Calculated properties

Within r²SCAN+rVV10, Nb_Zr (site 2 of 2) in zirconium nickel bismuth antimonide (Zr₃Ni₄Bi₂Sb₂) (space group Fmm2) (1 in 9) is found to have a calculated widest gap in the density of states around EF of 0.613 eV and a calculated gap between the highest occupied and lowest unoccupied levels of 0.000 eV. Mg₃Ga₂Si₃N₈ (space group P4̄) was studied in HSE06, where its calculated widest gap in the density of states around EF equals 4.211 eV and its calculated gap between the highest occupied and lowest unoccupied levels equals 4.211 eV. HgCN₂ (space group P2₁/c) was studied in rVV10, where its calculated widest gap in the density of states around EF equals 1.595 eV and its calculated gap between the highest occupied and lowest unoccupied levels equals 1.595 eV. Within r²SCAN+rVV10, Sn substituting for Ga in GaNbO4 (space group C2/m) (1 in 6) is found to have a calculated widest gap in the density of states around EF of 3.739 eV and a calculated gap between the highest occupied and lowest unoccupied levels of 0.373 eV. Zn_Cd in CdSiP₂ (space group I4̄2d) (25% Zn) was studied in r²SCAN+D3(BJ)-ATM, where its calculated widest gap in the density of states around EF equals 1.566 eV and its calculated gap between the highest occupied and lowest unoccupied levels equals 1.566 eV. Experiment gives undoped CdSiP2 (I-42d) a band gap of 2.2 eV. Within N12, Ga₂S₂Te (space group I4₁md) is found to have a calculated widest gap in the density of states around EF of 2.180 eV and a calculated gap between the highest occupied and lowest unoccupied levels of 2.180 eV. K substituting for Rb in RbCuC2 (space group P42/mmc) (1 in 8) was studied in PBEsol, where its calculated widest gap in the density of states around EF equals 1.773 eV and its calculated gap between the highest occupied and lowest unoccupied levels equals 1.773 eV. Within HISS, Pb_Mo (site 2 of 2) in zinc molybdenum oxide (Zn₃Mo₂O₉) (space group P2₁/m) (1 in 4) (remark: doubtful) is found to have a calculated widest gap in the density of states around EF of 1.923 eV. Within HSE06, Y_Sc in scandium manganese sulfide (Sc₂MnS₄) (space group I4₁/amd) (1 in 8) (remark: not the ground state) is found to have a calculated widest gap in the density of states around EF of 1.715 eV, a calculated gap between the highest occupied and lowest unoccupied levels of 1.715 eV, a net spin magnetization integrated over the cell of 20 μB and a maximum spin magnetic moment on a single atom of 4.388 μB. Al6P2As3Sb (space group Pm) was studied in mBJ, where its calculated widest gap in the density of states around EF equals 1.369 eV and its calculated gap between the highest occupied and lowest unoccupied levels equals 1.369 eV. Within TASK, neutral Sᵢ in Na₂Nb₂Se₃S (space group P3m1) (32-atom cell) is found to have a calculated widest gap in the density of states around EF of 0.757 eV and a calculated gap between the highest occupied and lowest unoccupied levels of 0.757 eV. Within HSE06, Bi_Mg in magnesium aluminum oxide (MgAl₂O₄) (space group Cmcm) (1 in 10) is found to have a calculated widest gap in the density of states around EF of 5.237 eV and a calculated gap between the highest occupied and lowest unoccupied levels of 0.000 eV. Neutral Vac_O (site 2 of 2) in magnesium zinc oxide (MgZn₃O₄) (space group Cmcm) (32-atom cell) was studied in vdW-DF-cx, where its calculated widest gap in the density of states around EF equals 2.087 eV and its calculated gap between the highest occupied and lowest unoccupied levels equals 2.087 eV. Experiment gives Mg0.25Zn0.75O (alloy, wurtzite, P63mc) a band gap of 3.8 eV (film, 300 K, optical absorption). Li_V in zircon LuVO₄ (1 in 6) was studied in HSE06 (remark: doubtful), where its calculated widest gap in the density of states around EF equals 2.518 eV. As measured, undoped LuVO4 (I41/amd) has a band gap of 3.76 eV (optical absorption). O_H (12-fold site) in Ba₂H₃Br (space group P3̄m1) (16.7% O) was studied in HSE06 (remark: doubtful: the moment doesn't fit the electron count, so bands are partly filled on this k-mesh), where its calculated widest gap in the density of states around EF equals 3.017 eV, its calculated gap between the highest occupied and lowest unoccupied levels equals 0.000 eV, its net spin magnetization integrated over the cell equals 0.875 μB and its maximum spin magnetic moment on a single atom equals 0.566 μB. Cs2LiPO4 (space group Cmc21) was studied in HSE06, where its calculated widest gap in the density of states around EF equals 6.296 eV and its calculated gap between the highest occupied and lowest unoccupied levels equals 6.296 eV. Within HSE06, neutral Hᵢ in potassium manganese selenide (K₂MnSe₂) (space group Ibam) (30-atom cell) (remark: not the ground state) is found to have a calculated widest gap in the density of states around EF of 2.064 eV, a calculated gap between the highest occupied and lowest unoccupied levels of 2.064 eV, a net spin magnetization integrated over the cell of 29 μB and a maximum spin magnetic moment on a single atom of 4.461 μB. Hg substituting for Al (site 2 of 2) in Al2Te3 (space group Cc) (1 in 24) was studied in HSE06, where its calculated widest gap in the density of states around EF equals 2.097 eV and its calculated gap between the highest occupied and lowest unoccupied levels equals 0.000 eV. In the lab, undoped Al2Te3 (phase not stated) shows a band gap of 2.4 eV. Within r²SCAN+rVV10, Hg_Ga (site 2 of 2) in indium gallium aluminum antimonide (InGa₂Al₃Sb₆) (space group Cm) (1 in 6) is found to have a calculated widest gap in the density of states around EF of 0.691 eV and a calculated gap between the highest occupied and lowest unoccupied levels of 0.000 eV. Cs₂CaCl₂I₂ (space group I4/mmm) was studied in r²SCAN+D3(BJ), where its calculated widest gap in the density of states around EF equals 4.924 eV and its calculated gap between the highest occupied and lowest unoccupied levels equals 4.924 eV. Within HISS, Cr_Sn in stannite Cu₂CdSnSe₄ (1 in 4) is found to have a calculated widest gap in the density of states around EF of 0.520 eV, a calculated gap between the highest occupied and lowest unoccupied levels of 0.520 eV, a net spin magnetization integrated over the cell of 2 μB and a maximum spin magnetic moment on a single atom of 3.092 μB. Measurements on undoped Cu2CdSnSe4 (tetragonal, I-42m) find a band gap of 0.89 eV. Within HSE06, P_Te (site 3 of 5) in gallium telluride (Ga₇Te₁₀) (space group R32) (1 in 20) is found to have a calculated widest gap in the density of states around EF of 1.398 eV and a calculated gap between the highest occupied and lowest unoccupied levels of 0.000 eV. Neutral Vac_Sb (site 4 of 4) in gallium aluminum antimonide (GaAl₃Sb₄) (space group Cc) (32-atom cell) was studied in HSE06, where its calculated widest gap in the density of states around EF equals 0.259 eV and its calculated gap between the highest occupied and lowest unoccupied levels equals 0.000 eV. Within r²SCAN+SOC, B_Ga (next to 4 Sb) in InGa₃P₂Sb₂ (space group P4̄m2) (1 in 12) is found to have a calculated widest gap in the density of states around EF of 0.247 eV and a calculated gap between the highest occupied and lowest unoccupied levels of 0.247 eV.